Calculated properties

At the DFT-r2SCAN level, VTaGe₄ [Pmc2₁, no. 26] ([001] axis strained uniaxially by -1%) shows a largest Ta–ligand distance in the first coordination shell of 2.950 angstrom and an average Poisson strain of 0.284 %.

According to PET-MAD-S 1.6+D3(BJ) (machine-learned potential), InGa₃S₄ [P3m1, no. 156] has an enthalpy of formation of -0.80 eV per atom.

According to DFT-PBE, MgLa4Co [F-43m] has a mean atomic volume of 29.9 Å³ per atom.

At the PBE0 level, Bi4S3Te3 [C2/m] shows a computed lowest direct bandgap of 0.977 eV. Experimentally, Bi2Te1.5S1.5 (alloy, R-3m) has a band gap of 0.2 eV (ARPES at 10-80 K).

At the DFT-PBEsol level, As [Pm-3m] shows a mean atomic volume of 19.5 Å³ per atom. Experimentally, As (R-3m) has a volume of 21.33 Å³/atom (78 K, diffraction).

According to PET-OMat-S (machine-learned potential), Sn₃Si₅ [C2/c, no. 15] ([100] axis strained uniaxially by -2.4%) has a mean atomic volume of 25.3 Å³ per atom.

According to DFT-r2SCAN, RuCoAl₂ [P4/mmm, no. 123] ((001) plane strained biaxially by -0.8%) (remark: without LO-TO splitting) has a maximum zone-center phonon frequency (no LO-TO splitting) of 394 cm-1.

At the DFT-r2SCAN level, rhombohedral Sb [R-3m] (+1% uniaxial strain along [11-20]) (remark: doubtful) shows a DOS near E_F (about ±0.2 eV) of 0.055 states/eV per atom.